Computed values

Compound & Symmetry & Theory & K_0 [GPa] & lab value \\
\hline
tetragonal MgAlFe2Ni4C2 & I4/mmm, #139 & SevenNet-l3i5 (machine-learned potential) & 180 & - \\
rhombohedral SrAu3 & R-3m, #166 & PET-OMat-S (machine-learned potential) & 56 & - \\
Ge2N2S & Cmc21 & SevenNet-0 (machine-learned potential) & 63 & - \\
PbSnPo2 & R-3m & DFT (PBEsol) & 43 & - \\
orthorhombic ZrTi2MoGe8 & C222, #21 & PET-OMAD-S (machine-learned potential) & 127 & - \\
monoclinic Zr3Ti2Al3 & C2, #5 & MACE-MPA-0 (machine-learned potential) & 111 & - \\
monoclinic La2Fe2Al2C & C2/m, #12 & DFT (PBEsol) & 76 & - \\
monoclinic V3WCr & C2/m, #12 & DFT (PBEsol) & 235 & - \\
Cu3NiV4O14 & P1 & MACE-MPA-0 (machine-learned potential) & 54 & - \\
trigonal CaSnTeO6 & P312, #149 & DFT (PBEsol) & 101 & - \\
monoclinic Rh2Co5RuNi4 & Cm, #8 & SevenNet-0 (machine-learned potential) & 212 & - \\
triclinic CuAgAs2O4 & P1, #1 & MACE-MPA-0 (machine-learned potential) & 28 & - \\
monoclinic MgZn3La4Sn4 & C2/m, #12 & DFT (r2SCAN) & 56 & - \\
PdAuBi4 & P21/c & PET-OMat-S (machine-learned potential) & 67 & - \\
Li2Sn3PbCl10 & P1 & MACE-MPA-0 (machine-learned potential) & 9 & - \\
hexagonal Mg4Ir2GeSi & P-6m2, #187 & PET-OMat-S (machine-learned potential) & 103 & - \\
HT-TiPtGe & Pnma, #62 & DFT (PBEsol) & 189 & - \\
orthorhombic NbRhAs & Pnma, #62 & PET-MAD-S 1.6 (machine-learned potential) & 204 & - \\
tetragonal Ti5CrSi2 & P-4m2, #115 & MACE-MPA-0 (machine-learned potential) & 172 & - \\
rhombohedral ScAlInGaO6 & R3, #146 & SevenNet-0 (machine-learned potential) & 184 & - \\
rock-salt tin selenide & Fm-3m, #225 & DFT (PBEsol) & 55 & SnSe (alpha-SnSe, GeS type, orthorhombic Pnma): bulk modulus 31.1 GPa (synchrotron powder XRD in DAC) \\
orthorhombic La2PTe & Pmmn, #59 & DFT (r2SCAN) & 65 & - \\
monoclinic CdSbP & C2, #5 & PET-OMAD-S (machine-learned potential) & 39 & - \\
tetragonal BaSr3Sb2O & I4mm, #107 & hybrid DFT (HSE06) & 39 & - \\